Simulation summary

r²SCAN predicts that GaPS2Se2 (P1) has a lattice constant a of 5.741 Å, a lattice constant b of 5.747 Å, a lattice constant c of 5.973 Å, a density of 3.592 g/cm³ and a mean distance to the nearest neighbour of 2.151 Å. r²SCAN predicts that L10 NiPt (P4/mmm, No. 123) has a lattice constant a of 2.708 Å, a lattice constant c of 3.575 Å, a density of 16.07 g/cm³, a mean distance to the nearest neighbour of 2.620 Å and a mean distance from Ni to its 12 nearest neighbours of 2.649 Å. r²SCAN predicts that Ti6PdSb2 (P-62m) has a lattice constant a of 7.354 Å, a lattice constant c of 3.462 Å, a density of 6.526 g/cm³ and a mean distance to the nearest neighbour of 2.694 Å. r²SCAN gives Pb2MgSe2Te (Immm, No. 71) a lattice constant a of 4.269 Å, a lattice constant b of 6.110 Å, a lattice constant c of 12.99 Å, a density of 7.100 g/cm³ and a mean distance to the nearest neighbour of 2.957 Å. r²SCAN predicts that Cs2Ag2HfSe3S (P1, No. 1) has a lattice constant a of 6.274 Å, a lattice constant b of 6.295 Å, a lattice constant c of 7.847 Å, a density of 5.430 g/cm³ and a mean distance to the nearest neighbour of 2.765 Å. r²SCAN predicts that PdAlTe4 (C2/m, No. 12) has a lattice constant a of 12.90 Å, a lattice constant b of 4.076 Å, a lattice constant c of 6.955 Å, a density of 6.730 g/cm³, a mean distance to the nearest neighbour of 2.722 Å and a β of the conventional cell of 119.7 °. r²SCAN predicts that YHf2N3 (P-3m1, No. 164) (under uniaxial strain of +1% in the [0001] direction) has a lattice constant a of 3.255 Å, a lattice constant c of 8.166 Å, a density of 10.81 g/cm³, a mean distance to the nearest neighbour of 2.282 Å, a shortest distance from Hf to its first shell of neighbours of 2.241 Å and a longest distance from Hf to its first shell of neighbours of 2.299 Å. r²SCAN gives Hf3NbAl2 (P-3m1, No. 164) a lattice constant a of 4.794 Å, a lattice constant c of 5.742 Å, a density of 9.912 g/cm³ and a mean distance to the nearest neighbour of 2.813 Å. r²SCAN gives TaGe2 (P6222) a lattice constant a of 4.971 Å, a lattice constant c of 6.741 Å, a density of 11.27 g/cm³ and a mean distance to the nearest neighbour of 2.659 Å. Measurements on TaGe2 (P6222) find a = 4.95, c = 6.74 Å (hexagonal) and a density of 11.28 g/cm³ (CrSi2 type, pycnometric). GGA-PBEsol gives Ru2Ni3 (C2/m) a lattice constant a of 4.482 Å, a lattice constant b of 2.587 Å, a lattice constant c of 10.31 Å, a density of 10.62 g/cm³, a mean distance to the nearest neighbour of 2.498 Å and a mean distance from Ni to its 12 nearest neighbours of 2.539 Å. r²SCAN gives Ti2P (P-62m, No. 189) a lattice constant a of 6.600 Å, a lattice constant c of 3.505 Å, a density of 4.774 g/cm³ and a mean distance to the nearest neighbour of 2.520 Å. Measurements on it find a = 6.715, c = 3.462 Å (Fe2P type). Measurements on Ti2P (phase not stated) find a density of 4.67 g/cm³ (X-ray). r²SCAN+rVV10 predicts that ZrSn2SSe5 (P3m1, No. 156) has a lattice constant a of 3.793 Å, a lattice constant c of 18.53 Å, a density of 5.435 g/cm³ and a mean distance to the nearest neighbour of 2.676 Å. r²SCAN predicts that In2GeTe (I-42d) (+0.8% biaxial strain in the (001) plane) has a lattice constant a of 6.446 Å, a lattice constant c of 12.71 Å, a density of 5.409 g/cm³, a mean distance to the nearest neighbour of 2.705 Å, a shortest distance from In to its first shell of neighbours of 2.623 Å and a longest distance from In to its first shell of neighbours of 2.952 Å. r²SCAN+D3(BJ) predicts that carbon bisulfide (CS2) (R-3c, No. 167) (at p = 2 GPa) has a lattice constant a of 11.31 Å, a lattice constant c of 14.24 Å, a density of 1.923 g/cm³, a mean distance to the nearest neighbour of 1.549 Å, a shortest distance from S to its first shell of neighbours of 1.547 Å and a longest distance from S to its first shell of neighbours of 1.549 Å. In experiments on CS2 (phase not stated) at ambient pressure, the density is 1.5539 g/cm³ (157.5 K). HSE06+D3 predicts that ordered W0.5Mo0.5Se2 (Cm, No. 8) has a lattice constant a of 13.27 Å, a lattice constant b of 3.267 Å, a lattice constant c of 5.660 Å, a density of 8.142 g/cm³, a mean distance to the nearest neighbour of 2.509 Å and a β of the conventional cell of 98.19 °. r²SCAN gives NbMnRuIr (F-43m, No. 216) a lattice constant a of 6.221 Å, a density of 12.17 g/cm³, a mean distance to the nearest neighbour of 2.694 Å, a shortest distance from Ir to its first shell of neighbours of 2.694 Å and a longest distance from Ir to its first shell of neighbours of 2.694 Å. r²SCAN gives IrIn2 (C2/m, No. 12) a lattice constant a of 9.597 Å, a lattice constant b of 3.829 Å, a lattice constant c of 7.392 Å, a density of 11.54 g/cm³, a mean distance to the nearest neighbour of 2.742 Å and a β of the conventional cell of 116.7 °. r²SCAN predicts that Li2YBiTe4 (P2/m, No. 10) has a lattice constant a of 7.538 Å, a lattice constant b of 4.376 Å, a lattice constant c of 7.610 Å, a density of 5.777 g/cm³, a mean distance to the nearest neighbour of 3.071 Å and a β of the conventional cell of 109.7 °. HSE gives AuCuGa2O4 (P-6m2) (at 4 GPa) a lattice constant a of 2.970 Å, a lattice constant c of 11.79 Å, a density of 8.555 g/cm³, a mean distance to the nearest neighbour of 1.938 Å, a shortest distance from O to its first shell of neighbours of 1.842 Å and a longest distance from O to its first shell of neighbours of 2.068 Å. r²SCAN+D3(BJ) gives TiSn3S6Te2 (P3m1, No. 156) (under uniaxial strain of -1.5% in the [11-20] direction) a lattice constant a of 3.690 Å, a lattice constant c of 24.73 Å, a density of 4.898 g/cm³, a mean distance to the nearest neighbour of 2.587 Å, a shortest distance from Te to its first shell of neighbours of 2.805 Å and a longest distance from Te to its first shell of neighbours of 2.885 Å. r²SCAN gives ordered Ga0.6Al0.4As0.2Sb0.8 (R3m, No. 160) (under uniaxial strain of -2.4% in the [0001] direction) a lattice constant a of 4.312 Å, a lattice constant c of 51.27 Å, a density of 4.978 g/cm³, a mean distance to the nearest neighbour of 2.586 Å, a shortest distance from As to its first shell of neighbours of 2.432 Å and a longest distance from As to its first shell of neighbours of 2.579 Å. r²SCAN predicts that Ca3AuN (Pm-3m) has a lattice constant a of 4.804 Å, a density of 4.961 g/cm³ and a mean distance to the nearest neighbour of 2.601 Å. Experiment gives it a = 4.822 Å (diffraction). r²SCAN predicts that Ca2SiS4 (Ama2) has a lattice constant a of 9.448 Å, a lattice constant b of 9.845 Å, a lattice constant c of 6.836 Å, a density of 2.470 g/cm³, a mean distance to the nearest neighbour of 2.310 Å and a mean distance from S to its nearest neighbour of 2.131 Å. r²SCAN gives Y2ScInO (P4/mmm, No. 123) a lattice constant a of 4.804 Å, a lattice constant c of 4.423 Å, a density of 5.751 g/cm³ and a mean distance to the nearest neighbour of 2.498 Å.